Simulation summary

trigonal ordered GaSe₀.₅S₀.₅ (P3m1), isolated sheet, 1 layer / DFT (LDA) / calculated minimum direct band gap: 2.098 eV
PbCdI4 (P2/m), sheet, 2 layers / DFT-HSE06 / calculated minimum direct band gap: 3.317 eV
Al3PN2 (Cmc21) / DFT-HSE06 / calculated minimum direct band gap: 3.566 eV
CdCl2 (R-3m), sheet, 3 layers / DFT (LDA) / calculated minimum direct band gap: 3.356 eV; vs lab value: bulk CdCl2 (R-3m): band gap = 6.4 eV (single crystal, near-normal-incidence reflectance)
rhombohedral ordered In₀.₇₅Ga₀.₂₅N (R3m), (11-20) slab, 5.2 Å film / DFT-HSE06 / calculated minimum direct band gap: 1.425 eV
trigonal ordered SnS₁.₂₅Se₀.₇₅ (P3m1), isolated sheet, 2 layers / r2SCAN+rVV10 / calculated minimum direct band gap: 1.175 eV; vs lab value: bulk SnS1.25Se0.75 (alloy, P-3m1): optical gap = 1.71 eV (300 K, piezoreflectance)
rhombohedral GaTe (R3m), isolated sheet, 4 layers / PBE+D3(BJ) / calculated minimum direct band gap: 0.841 eV; vs lab value: GaTe (P63/mmc): smallest direct gap = 1.45 eV (film, optical transmission)
O₂Sn, (100)-oriented film, about 7 Å thick / DFT-PBEsol / calculated minimum direct band gap: 1.506 eV
Cd3SeS2 (Cmc21), (110) surface, 12.6 Å film / HSE06@PBE / calculated minimum direct band gap: 2.341 eV
Zn3SSeTe (Cm) / HSE06@PBE / calculated minimum direct band gap: 1.833 eV
orthorhombic MgTe₃Zn₂ (Imm2), (100) slab, 4.4 Å film / WC / calculated minimum direct band gap: 2.771 eV
WMoSe4 (C2/m), sheet, 2 layers / optB88-vdW / calculated minimum direct band gap: 1.333 eV; vs lab value: bulk WMoSe4 (alloy, P63/mmc): smallest direct gap = 1.6 eV (80 K, reflectance)
orthorhombic ordered Ga₀.₈Al₀.₂As (Imm2), (100) slab, 4.0 Å film / r2SCAN+D3(BJ) / calculated minimum direct band gap: 1.952 eV; vs lab value: Ga0.8Al0.2As (alloy, F-43m): band gap = 1.7 eV (film, host layers of quantum well solar cell)
rutile TiO2 (P42/mnm), (110) surface, 12.9 Å film / DFT-HSE06 / calculated minimum direct band gap: 3.717 eV; vs lab value: bulk TiO2 (rutile, P42/mnm): smallest direct gap = 3.2 eV
hexagonal MoSeTe (P6₃mc), isolated sheet, 2 layers / PBE0@PBE / calculated minimum direct band gap: 2.120 eV
portlandite CaH₂O₂, isolated sheet, 2 layers / PBE0@PBE / calculated minimum direct band gap: 6.074 eV
α-cristobalite O₂Si, (100) slab, 5.1 Å film / DFT-PBE / calculated minimum direct band gap: 5.651 eV; vs lab value: bulk O2Si (P42/mnm): optical gap = 8.75 eV (single crystal, 290 K, optical absorption threshold)
β-N₄Si₃ / HSE06@PBE / calculated minimum direct band gap: 6.034 eV; vs lab value: N4Si3 (cubic spinel, Fd-3m): band gap = 4.8 eV (powder, soft X-ray absorption and emission spectroscopy)
hexagonal ordered Sc₀.₅Al₀.₅N (P-6m2), (11-20) slab, 5.2 Å film / DFT (LDA) / calculated minimum direct band gap: 1.006 eV
monoclinic ordered Sb₂Se₁.₅Te₁.₅ (Cm) / r2SCAN+rVV10 (remark: doubtful: the gap is so narrow that the bands may be crossed or inverted) / calculated minimum direct band gap: 0.113 eV
GeSi2C2Sn (P3m1), (11-20) surface, 3.5 Å film / DFT-PBE / calculated minimum direct band gap: 0.874 eV
tetragonal Se₂Si (I-42d) / PBE+D3 / calculated minimum direct band gap: 2.445 eV
trigonal S₃Se₄Sn₄Te (P3m1) / optB86b-vdW / calculated minimum direct band gap: 0.706 eV
tetragonal CaLi₂O₄Si (I-42m), (100) slab, 7.6 Å film / DFT (LDA) / calculated minimum direct band gap: 3.547 eV
zinc-blende AsGa, (110) slab, 12.2 Å film / HSE06@PBE / calculated minimum direct band gap: 1.498 eV; vs lab value: bulk AsGa (ZnS type, F-43m): band gap = 1.35 eV (298 K)
trigonal C₃GePb₄ (P3m1), (11-20) slab, 3.9 Å film / DFT-PBE / calculated minimum direct band gap: 0.682 eV
orthorhombic AgSeTl (Pnma), (010) slab, 4.6 Å film / PBE0@PBE / calculated minimum direct band gap: 2.371 eV
trigonal ordered Ga₀.₅Al₀.₅N (P3m1), (11-20) slab, 7.9 Å film / HSE06@PBE / calculated minimum direct band gap: 3.439 eV
CdZnTe2 (R3m), (11-20) surface, 6.8 Å film / HSE06@PBE / calculated minimum direct band gap: 2.248 eV
carobbiite (FK), (001) slab, 5.3 Å film / DFT-r2SCAN / calculated minimum direct band gap: 5.938 eV; vs lab value: bulk FK (Fm-3m): band gap = 10.8 eV
trigonal Cd₅MgS₅Se (P31m), (10-10) slab, 18.6 Å film / r2SCAN+D3(BJ)-ATM / calculated minimum direct band gap: 2.104 eV
perovskite LaLuO₃ / PBE+D3(BJ) / calculated minimum direct band gap: 4.654 eV; vs lab value: optical gap = 5.6 eV (perovskite)